Computed values

We ran optB88-vdW on NbPtPd4 in Cmmm, #65 and found that its DOS within ~0.4 eV of EF is 0.735 states/eV per atom.

When TiCoPtGa in R3m, #160 is calculated with DFT (r2SCAN) (remark: doubtful: the average over energy may be far from the value at the Fermi level itself, and can even change the other way), the DOS within ~0.4 eV of EF is 0.227 states/eV per atom.

When a neutral N interstitial in BaCa3Pd8 in P3m1 (36-atom cell) is calculated with hybrid DFT (HSE06), the DOS within ~0.4 eV of EF is 0.258 states/eV per atom.

We ran hybrid DFT (HSE06) on the neutral Ba vacancy (V_Ba) (4-fold site) in Ba8Pt5 in Amm2, #38 (supercell size: 26 atoms) and found that its DOS within ~0.4 eV of EF is 0.515 states/eV per atom.

We ran DFT (r2SCAN) on Ga on the Si site (Ga_Si) (5-fold site) in La2ScPd4Si3 in C222, #21 (1 out of 9) and found that its DOS within ~0.4 eV of EF is 0.601 states/eV per atom.

When Ag on the Al site (Ag_Al) in NbRu2Al in Fm-3m, #225 (25% Ag-doped) is calculated with hybrid DFT (HSE06), the DOS within ~0.4 eV of EF is 0.416 states/eV per atom.

We ran rVV10 on B substituting for C in ZnC in P-3m1 (1 in 18) and found that its DOS within ~0.4 eV of EF is 0.150 states/eV per atom.

We ran r2SCAN+SOC on a neutral Ag-on-vanadium antisite (Ag_V) in Ag2V3S6Se in P31m, #157 (supercell size: 36 atoms) and found that its DOS within ~0.4 eV of EF is 0.318 states/eV per atom.

When Zr on the Ta site (Zr_Ta) in TaAu5 in Amm2, #38 (1 out of 6) is calculated with WC, the DOS within ~0.4 eV of EF is 0.502 states/eV per atom.

When Fe2P in Pnma is calculated with DFT (r2SCAN) (remark: doubtful: it relaxed to a cell whose proportions differ from the given one's by over 8%), the DOS within ~0.4 eV of EF is 0.441 states/eV per atom, the spin polarisation near the Fermi level is -44.96 % and the largest atomic spin magnetic moment is 2.748 μ_B. As measured, Fe2P (P-62m) has an ordered moment of 0.92 μB (single crystal, for Fe, 77 K, polarized neutron diffraction at liquid-nitrogen temperature).

When a neutral Ca-on-In antisite (Ca_In) in CaPd4In2Sn in R-3m, #166 (supercell size: 32 atoms) is calculated with r2SCAN+SOC, the DOS within ~0.4 eV of EF is 0.325 states/eV per atom.

When FeAl2Cd4 in C2/m, #12 is calculated with LAK, the DOS within ~0.4 eV of EF is 0.367 states/eV per atom, the spin polarisation near the Fermi level is -28.60 % and the largest atomic spin magnetic moment is 2.504 μ_B.

When Mo3ReS6Te2 in Pmm2, #25 is calculated with HSE06+D3(BJ), the DOS within ~0.4 eV of EF is 0.187 states/eV per atom.

We ran DFT (r2SCAN) on Fe3Co3Ni in Fmm2, #42 and found that its DOS within ~0.4 eV of EF is 0.708 states/eV per atom, its spin polarisation near the Fermi level is -61.65 % and its largest atomic spin magnetic moment is 2.915 μ_B.

When Cu4MnTe4 in I-42m, #121 is calculated with DFT (PBEsol), the DOS within ~0.4 eV of EF is 0.425 states/eV per atom, the spin polarisation near the Fermi level is 38.39 % and the largest atomic spin magnetic moment is 3.513 μ_B.

When O on the N site (O_N) in CaCo2B2N in I4/mmm, #139 (1 out of 5) is calculated with DFT (PBEsol), the DOS within ~0.4 eV of EF is 0.644 states/eV per atom, the net spin magnetisation per cell is 0.001 μ_B and the largest atomic spin magnetic moment is 0.000 μ_B.

When neutral F in an interstitial position (F_i) in In2AlN2As in Imm2, #44 (supercell size: 30 atoms) is calculated with DFT (LDA), the DOS within ~0.4 eV of EF is 0.088 states/eV per atom.

When Ga on the Al site (Ga_Al) (site 1 of 2) in Ni4ZnAl3 in P4/mmm, #123 (1 out of 12) is calculated with r2SCAN+SOC, the DOS within ~0.4 eV of EF is 0.465 states/eV per atom.

When Rh on the Ir site (Rh_Ir) in W2Ir3Co3 in P-6m2, #187 (11.1% Rh-doped) is calculated with DFT (PBEsol), the DOS within ~0.4 eV of EF is 0.749 states/eV per atom, the spin polarisation near the Fermi level is 2.87 %, the net spin magnetisation per cell is 4.075 μ_B and the largest atomic spin magnetic moment is 0.538 μ_B.

When Sc2Mn2FeCo3C2 in Fmmm, #69 is calculated with HSE12, the DOS within ~0.4 eV of EF is 0.140 states/eV per atom, the spin polarisation near the Fermi level is 30.83 % and the largest atomic spin magnetic moment is 3.259 μ_B.

When the neutral Y self-interstitial (Y_i) in Y2Ru3CoSi4 in P-4m2, #115 (supercell size: 30 atoms) is calculated with DFT (r2SCAN), the DOS within ~0.4 eV of EF is 0.419 states/eV per atom.

When La on the Ti site (La_Ti) in B2 TiRu in Pm-3m, #221 (12.5% La-doped) is calculated with r2SCAN-L, the DOS within ~0.4 eV of EF is 0.421 states/eV per atom.

We ran MS-PBEl on titanium monoantimonide in P2_13, #198 and found that its DOS within ~0.4 eV of EF is 0.569 states/eV per atom.

We ran rMS-RPBEl on La6TaO12 in R-3, #148 and found that its DOS within ~0.4 eV of EF is 0.879 states/eV per atom.